HSE06@PBE predicts that Ga₂AlP₃ [P3m1] has a theoretical smallest direct gap of 2.950 eV.
When unstrained Sn3SSe5 (alloy, P-3m1) is measured, the optical gap is 1.41 eV (300 K, piezoreflectance). PBE+D3 gives Sn₃SSe₅ [P3m1] (-2% biaxial strain in the (0001) plane) a theoretical smallest direct gap of 0.786 eV.
Measurements on SnS2 (CdI2 type (C6), P-3m1) find a smallest direct gap of 2.88 eV (direct transition, optical absorption). HSEsol predicts that 4H-tin disulfide has a theoretical smallest direct gap of 2.171 eV.
When unstrained Si3N4 (Fd-3m) is measured, the band gap is 5.05 eV. PBE0@PBE predicts that willemite-II Si3N4 [I-43d] (-1% biaxial strain in the (001) plane) has a theoretical smallest direct gap of 6.446 eV.
PBE+SOC predicts that MoSi2-type OsAl₂ (+0.8% biaxial strain in the (001) plane) has a theoretical smallest direct gap of 1.087 eV.
mBJ predicts that ordered In₀.₅Al₁.₅O₃ [Cm] has a theoretical smallest direct gap of 5.368 eV.
HSE06@PBE gives ordered Ga₀.₇₅Al₀.₂₅P₀.₇₅As₀.₂₅ [Cm] (+0.8% biaxial strain in the (001) plane) a theoretical smallest direct gap of 2.139 eV.
r2SCAN+rVV10 predicts that Li2TaNbO6 [R-3] (+4.5% uniaxial strain along [0001]) has a theoretical smallest direct gap of 3.190 eV.
HSE06@PBE gives Sn₂GeSeTe₂ [P3m1] (remark: doubtful: the gap is so narrow that the bands may be crossed or inverted) a theoretical smallest direct gap of 0.132 eV.
HSE06@PBE gives GeSi₂N₄ [P2₁/m] (-1.6% biaxial strain in the (001) plane) a theoretical smallest direct gap of 5.236 eV.
PBE0@PBE gives Zn5HgSTe5 [Cm] a theoretical smallest direct gap of 2.062 eV.
DFT (PBEsol) gives TiGeSiN₄ [Cm] (on the lattice of SnGeSiN4) a theoretical smallest direct gap of 0.179 eV.
DFT (PBEsol) gives HfSi2O6 [C222] (+2.4% shear strain between [100] and [001]) a theoretical smallest direct gap of 5.185 eV.
DFT (PBE) predicts that In₂GaAl₃N₆ [Cm] (-2.25% biaxial strain in the (001) plane, other dimensions held) has a theoretical smallest direct gap of 2.044 eV.
HSE06 hybrid DFT gives ordered Mg₀.₅Cd₀.₅SnO₂ [Amm2] a theoretical smallest direct gap of 1.453 eV.
HSE06@PBE predicts that InAl₂As₃ [P3m1] has a theoretical smallest direct gap of 1.327 eV.
PBE0@PBE predicts that Sn₂O₃H₂ [R3̄] (remark: doubtful: the cells may differ in a second way, such as a distortion that only some of them made, so their differences needn't come from the stated change) has a theoretical smallest direct gap of 3.287 eV.
When unstrained GaN (P63mc) is measured, the band gap is 3.4 eV (bulk). DFT-LDA gives wurtzite gallium nitride [P6₃mc] (+4.5% shear strain between [1-100] and [0001]) a theoretical smallest direct gap of 1.961 eV.
mBJ predicts that Na₂H₃CO₄F [P2₁/m] (+1% biaxial strain in the (010) plane) has a theoretical smallest direct gap of 8.562 eV.
HSE06@PBE predicts that La₅YO₉ [P3m1] (remark: doubtful) has a theoretical smallest direct gap of 5.731 eV.
HSE06@PBE predicts that BaPbSn2O6 [P4/mmm] (at 15 GPa) has a theoretical smallest direct gap of 4.756 eV.
DFT (PBE) gives ordered Si₀.₅Ge₀.₅ [C2/m] (+1.5% biaxial strain in the (100) plane, other dimensions held) a theoretical smallest direct gap of 0.435 eV.
mBJ gives Y₂Sc₃In₂N₇ [Imm2] a theoretical smallest direct gap of 1.864 eV.
HSE06@PBE gives Ge₂SiN₄ [Cc] (+2.4% biaxial strain in the (001) plane, other dimensions held) a theoretical smallest direct gap of 3.571 eV.
As measured, TiO2 (anatase, I41/amd) has a smallest direct gap of 3.98 eV (experiment quoted from earlier work). vdW-DF-C09 gives baddeleyite-type titanium dioxide a theoretical smallest direct gap of 2.211 eV.
HSE06@PBE gives In3AlN4 [C2/m] a theoretical smallest direct gap of 1.621 eV.
GW (G0W0 from PBE) predicts that ordered AlSe₀.₅S₀.₅ [Pmn2₁] (-0.5% uniaxial strain along [001]) has a theoretical smallest direct gap of 2.657 eV.
DFT (PBE) gives Pb₂AlNbO₆ [P4/mmm] (+2% biaxial strain in the (001) plane, other dimensions held) a theoretical smallest direct gap of 0.947 eV.
Measurements on unstrained SiO2 (P42/mnm) find an optical gap of 8.75 eV (single crystal, 290 K, optical absorption threshold). r2SCAN meta-GGA predicts that silica [Imma] (-0.8% biaxial strain in the (100) plane) has a theoretical smallest direct gap of 6.175 eV.
HSE06 hybrid DFT gives ordered SrZr₀.₅Ti₀.₅O₃ [Pmm2] (at 8 GPa) a theoretical smallest direct gap of 4.179 eV.
PBE0 predicts that ordered TiPtGe₀.₅Si₀.₅ [R3m] (-1% biaxial strain in the (11-20) plane) has a theoretical smallest direct gap of 2.683 eV.
HSE06@PBE gives SiS2-type beryllium bromide (-3% uniaxial strain along [001]) a theoretical smallest direct gap of 6.662 eV.